formula & symmetry & case & theory & result & experimental value \\
\hline
rutile titanium(IV) oxide & P4$_2$/mnm & - & vdW-DF3-opt2 & heat of formation -3.3 eV atom⁻¹ & formation enthalpy -218 kcal/mol (rutile) \\
tetragonal CZGeSe & I$\bar{4}$ & - & r²SCAN+rVV10 & cohesion energy 3.53 eV atom⁻¹ & - \\
SrO2 & I4/mmm & - & DFT-HSE06 & average volume per atom 14 Å3/atom & volume 13.76 Å³/atom (diffraction) \\
trigonal dilithium hexafluorozirconate & - & - & HSEsol & computed energy gap 9.2 eV & - \\
CaWO4 & I41/a & - & PBE+U & highest vibrational frequency at Γ including longitudinal-transverse optical splitting 890 cm^-1 & - \\
monoclinic zinc tungsten oxide & - & - & DFT-PBEsol & polycrystalline shear modulus G 54.4 GPa; aggregate Young's modulus 146 GPa; effective isotropic Poisson ratio 0.345; C$_{11}$ 232 GPa; C$_{12}$ 112 GPa; C$_{13}$ 122 GPa & - \\
monoclinic lanthanum(III) phosphate & - & - & DFT-r2SCAN & high-frequency dielectric constant 3.34 & - \\
YAg2 & I4/mmm & - & DFT-r2SCAN & a-axis lattice constant 3.716 Å; c-axis length 9.228 Å & a = 3.701, c = 9.201 Å (MoSi2 type) \\
tetragonal Heusler SnFeRh$_2$ & - & - & rVV10 & heat of formation -0.2 eV atom⁻¹ & - \\
EuBiW2O9 & Pnma & on the r2SCAN structure & PBE0 & computed energy gap 3.6 eV & - \\
Al$_2$Co$_3$Si$_3$O$_{12}$ garnet & - & - & r²SCANh & polycrystalline shear modulus G 97.1 GPa; aggregate Young's modulus 249 GPa; effective isotropic Poisson ratio 0.284; C$_{11}$ 326 GPa; C$_{12}$ 125 GPa; C$_{13}$ 125 GPa & - \\
monoclinic bismuth iron molybdate & C2/c & - & PBE0 & average volume per atom 14 Å3/atom & - \\